## Sn2GeSiO8 (Cmm2, #35), neutral O-site vacancy (V_O) (site 2 of 4), 24-atom host supercell
DFT-PBEsol results
computed widest band gap in the vicinity of the Fermi level: 2.149 eV
computed gap between the highest occupied and lowest unoccupied levels: 2.149 eV

## NbRh(110) (P4/mmm, #123), slab thickness = 8.0 Å
DFT-r2SCAN results
WF: 4.4 eV

## In4Sb3P (P-43m, #215)
DFT-PBE results
bulk modulus K: 41 GPa

## Cu4Mn2SiGeS8 (Pm)
DFT-PBE results
ΔEf: -0.5 eV atom⁻¹

## InGaP2(11-20) (R-3m, #166), slab thickness = 7.5 Å
DFT-PBEsol results
WF: 4.9 eV

## TaNb3N4(11-20) (P-6m2, #187), slab thickness = 4.4 Å
SevenNet-0 (machine-learned potential) results
surface energy σ: 1.6 J m⁻²

## GeSi11 (P3m1, #156), substitutional In impurity at the Ge site (In_Ge), 1 of 4 replaced
B3LYP results
computed widest band gap in the vicinity of the Fermi level: 0.446 eV
computed gap between the highest occupied and lowest unoccupied levels: 0.000 eV

## Te(0001) (P3121, #152), slab thickness = 10.0 Å
HSEsol results
WF: 4.8 eV
lab value: Te (P3121): work function 4.95 eV

## BeZn2S3(11-20) (P3m1, #156), slab thickness = 3.7 Å
DFT-r2SCAN results
ionization potential: 6.6 eV

## Heusler Ni2MnSn(110), slab thickness = 4.2 Å
DFT (LDA) results
remark: doubtful: it includes the strain energy of another functional's geometry
surface energy σ: 1.6 J m⁻²

## WMoTe4 (P-6m2, #187)
DFT-PBE results
remark: doubtful: it includes the strain energy of another functional's geometry
ΔEf: -0.1 eV atom⁻¹

## FeTeS (Pmn21, #31)
LAK results
remark: doubtful: it includes the strain energy of another functional's geometry
ΔEf: 0.1 eV atom⁻¹